DFT results

Sc$_{2}$YAl$_{2}$N$_{5}$ in R3m, +3% (0001) biaxial strain by PET-OMat-S+D3(BJ) (machine-learned potential) -> mean atomic volume 11.1 Å³/atom
Al$_{5}$P$_{4}$As in I$\bar{4}$m2, pressure: 1 GPa by r2SCAN meta-GGA -> mean atomic volume 20.7 Å³/atom
CuAg3In2 in P2/m by SevenNet-l3i5 (machine-learned potential) -> mean atomic volume 18.6 Å³/atom
BaPO3 in R3m by DFT (PBEsol) -> mean atomic volume 24.8 Å³/atom
CsSrBiBr6 in P312, -0.8% biaxial strain in the (11-20) plane by DFT (PBEsol) -> mean atomic volume 43.4 Å³/atom
SiO$_{2}$ (silica) in I4$_{1}$/amd by DFT-LDA -> mean atomic volume 8.6 Å³/atom [experimental value: SiO2 (P3221): volume 13.03 Å³/atom (diffraction)]
YSc2InN4 in Pmm2, -2% biaxial strain in the (010) plane by r2SCAN meta-GGA -> mean atomic volume 12.3 Å³/atom
InAl$_{2}$B$_{2}$As$_{5}$ in R3m by HSE06 hybrid DFT -> mean atomic volume 20.1 Å³/atom
VMnZn in I4mm by MACE-MPA-0 (machine-learned potential) -> mean atomic volume 13.0 Å³/atom
In2HgTe2 in P21/m by DFT-LDA -> mean atomic volume 29.0 Å³/atom
Li3AgCl4 in R3m, +1% biaxial strain in the (0001) plane by DFT (PBEsol) -> mean atomic volume 21.6 Å³/atom
VInSbF$_{6}$ in P3 by rVV10 -> mean atomic volume 16.6 Å³/atom
Hg2SnSiP4 in I-4 by r²SCAN+rVV10 -> mean atomic volume 23.0 Å³/atom
Sc2Te in I4/mmm, -3% biaxial strain in the (001) plane by r²SCAN+SOC -> mean atomic volume 21.8 Å³/atom
BaLaN in P4/nmm by r²SCAN+D3(BJ)-ATM -> mean atomic volume 31.6 Å³/atom
Zr$_{4}$RuRh in P4/mmm by revTPSS -> mean atomic volume 18.8 Å³/atom